Computed values

With PBEsol, we obtain for the (100) surface of titanium chromium silicide TiCrSi2 (space group No. 44) (8.9 Å slab) (remark: doubtful) a calculated band gap of 0.00 eV. With PBEsol, we obtain for the (0001) surface of sodium molybdenum selenide NaMo3Se3 (space group No. 176) (11.2 Å slab) a calculated band gap of 0.00 eV. In the lab, SnSSe (alloy, P-3m1) shows a band gap of 1.59 eV (nanostructure, diffuse reflectance). With BLYP+D3, we obtain for SnSSe (space group No. 156) a calculated band gap of 0.43 eV. Calculations on the (010) surface of Nb-W-Mo compound NbW2Mo3 (space group No. 38) (6.8 Å slab) with PBE yield a calculated band gap of 0.00 eV. As measured, bulk WP (Pnma) has a band gap of 0 eV (a metal, no gap). Calculations on the (11-20) surface of tungsten phosphide WP (space group No. 187) (4.8 Å slab) with PW91 yield a calculated band gap of 0.00 eV. In the lab, bulk MgAl (phase not stated) shows a band gap of 0 eV (metallic, no gap). With LDA, we obtain for the (001) surface of MgAl (space group Fd-3m) (8.5 Å film) a calculated band gap of 0.00 eV. Calculations on BaCuRuAs2 (space group I-4m2) with vdW-DF-cx yield a calculated band gap of 0.00 eV. When bulk SiO2 (quartz, P3121) is measured, the band gap is 9.0 eV (approximate). Calculations on the (100) surface of alpha-cristobalite SiO2 (space group No. 92) (10.2 Å slab) with PBE0@PBE yield a calculated band gap of 4.92 eV. With HSE06, we obtain for a two-dimensional (2D) nanosheet of tantalum vanadium molybdenum oxide TaVMoO8 a calculated band gap of 2.73 eV. Experiment gives Si0.5Ge0.5 (alloy, amorphous) an optical gap of 1.45 eV (film, hydrogenated a-Si,Ge:H, about 50 at.% Ge, glow discharge, Tauc plot). With PBE0@PBE, we obtain for the (100) surface of ordered Si0.5Ge0.5 (space group No. 12) (H-passivated thin film, t = 12.8 Å) a calculated band gap of 2.12 eV. With HSE03, we obtain for Bi2VSbO8 (space group No. 2) a calculated band gap of 2.04 eV. Calculations on the (100) surface of orthorhombic MnCoSi (5.7 Å slab) with LDA yield a calculated band gap of 0.00 eV. Calculations on the (010) surface of InAlPAs (space group Pm) (14.3 Å film) with PBE0@PBE yield a calculated band gap of 2.17 eV. Calculations on the lead cadmium zinc selenide PbCd2Zn3Se6 (space group No. 8) with PBE0 yield a calculated band gap of 2.70 eV. With r2SCAN+rVV10, we obtain for HgPSe3 (space group C2/c) a calculated band gap of 1.43 eV. Calculations on ordered In0.6Al0.4As (space group No. 44) with r2SCAN0 yield a calculated band gap of 1.80 eV.